First-principles data

1. 4H-silicon carbide (P63mc), ε_biax = +2.4% in the (0001) plane: DFT (PBE) calculated band gap 2.07 eV [experiment: unstrained SiC (4H, P63mc): band gap = 3.25 eV (indirect)]
2. SnWSe5 (Pmn21), at 2.5 GPa: HSE06 hybrid DFT calculated band gap 0.00 eV
3. tetragonal YInN2 (I41/amd): HSE06@PBE calculated smallest direct gap 2.169 eV
4. rhombohedral PbHgSSe (R3m): r²SCAN+rVV10 calculated smallest direct gap 0.896 eV
5. monoclinic Na2TaNbO6 (C2/c): HSE06@PBE calculated band gap 5.83 eV
6. trigonal scandium monoselenide (P-3m1), ε_biax = +2% in the (0001) plane: PBE+D3(BJ) lattice constant a 3.834 Å, lattice constant c 20.97 Å, density 4.626 g/cm³, mean distance to the nearest neighbour 2.668 Å, shortest distance from Se to its first shell of neighbours 2.602 Å, longest distance from Se to its first shell of neighbours 2.818 Å
7. monoclinic Ag2PbGeS4 (C2/m): PET-OMat-S (machine-learned potential) volume 20.3 Å³/atom
8. orthorhombic nickel monosilicide (Pmmn), ε_biax = +3.6% in the (010) plane: SevenNet-0 (machine-learned potential) (remark: doubtful: it relaxed to a cell whose proportions differ from the given one's by over 8%) volume 11.8 Å³/atom [experiment: unstrained NiSi (Pnma): volume = 12.10 Å³/atom (diffraction)]
9. B20 RuGe (P213), -2% uniaxial strain along [110]: DFT (PBEsol) energy relative to the unstrained cell 4.571 meV/atom, uniaxial stress, positive in tension -5.120 GPa
10. monoclinic W3Re (P2/m): DFT (PBE) formation energy 0.05 eV/atom
11. tetragonal HfWO4 (I-4m2): PET-OMat-S (machine-learned potential) (remark: doubtful: it relaxed to a cell whose proportions differ from the given one's by over 8%) elastic constant C44 11.72 GPa, Poisson's ratio (Hill average) 0.411
12. Tl3Ga3Se2STe3, sheet: PW91 (remark: doubtful) work function 4.66 eV
13. cinnabar-type mercuric telluride, pressure: 3 GPa: DFT (PBEsol) (remark: doubtful: the gap is so narrow that the bands may be crossed or inverted) calculated smallest direct gap 0.639 eV [experiment: HgTe (zincblende, F-43m) at ambient pressure: band gap = 0.0 eV (298 K, zero-gap, direct)]
14. tetragonal Ca3BiVO7 (I4mm): DFT (PBE) (remark: doubtful) largest spin moment on one atom 0.930 μB
15. orthorhombic ZnB2CSi (Pmn21): DFT-LDA density of states within about 0.2 eV of the Fermi level 0.112 states/eV per atom
16. chromium antimony trisulfide, sheet: WC (remark: doubtful) work function 5.10 eV
17. tetragonal CuZnS2 (P-4m2): DFT (PBE) formation energy -0.46 eV/atom
18. tetragonal copper gallium disulfide (P4/mmm), -2.4% uniaxial deformation along [001], cell otherwise fixed: DFT-LDA density of states within about 0.2 eV of the Fermi level 0.339 states/eV per atom, mean Fermi velocity 7.418 10⁵ m/s, energy relative to the unstrained cell 6.943 meV/atom, uniaxial stress, positive in tension -6.477 GPa
19. tetragonal LiCu4PAs2 (P4/mmm), pressure: 16 GPa: DFT (PBEsol) calculated band gap 0.00 eV
20. orthorhombic Hf2GaAl (Cmmm): DFT-LDA density of states within about 0.2 eV of the Fermi level 0.690 states/eV per atom, mean Fermi velocity 4.523 10⁵ m/s
21. HfC (P63mc): r2SCAN meta-GGA (remark: without LO-TO splitting) highest zone-center phonon 679 cm-1
22. orthorhombic Ti3VSi8 (Amm2), ε_biax = -0.8% in the (001) plane: r2SCAN meta-GGA density of states within about 0.4 eV of the Fermi level 0.332 states/eV per atom, energy relative to the unstrained cell 2.168 meV/atom, mean in-plane stress, positive in tension -3.127 GPa
23. orthorhombic hafnium germanate (Cmmm): WC (remark: without LO-TO splitting) highest zone-center phonon 790 cm-1
24. trigonal Mo2SSe3 (P3m1), ε_biax = -1% in the (0001) plane: DFT-LDA electron effective mass 0.55 m_e
25. zinc-blende InSb (F-43m), +1% uniaxial strain along [001]: PBE+D3(BJ) energy relative to the unstrained cell 0.356 meV/atom, uniaxial stress, positive in tension 0.349 GPa
26. BaNi2PAs (I4mm): DFT (PBEsol) formation energy -0.76 eV/atom
27. AlBNSb (P-6m2): PET-MAD-S 1.6+D3(BJ) (machine-learned potential) volume 18.3 Å³/atom
28. Cu2AlGaO4 (P-3m1): DFT (PBEsol) (remark: without LO-TO splitting) highest zone-center phonon 775 cm-1
29. cubic Mg2ZrO4 (Fd-3m): WC volume 11.6 Å³/atom
30. orthorhombic LuAlHfO5 (Amm2): DFT (PBEsol) formation energy -3.34 eV/atom
31. monoclinic TaW3Ag (Cm), ε_[001] = -2%, uniaxial: EAM (force field) volume 16.8 Å³/atom
32. TaV2RuCN3 (P3m1): PET-OMAD-S (machine-learned potential) volume 9.4 Å³/atom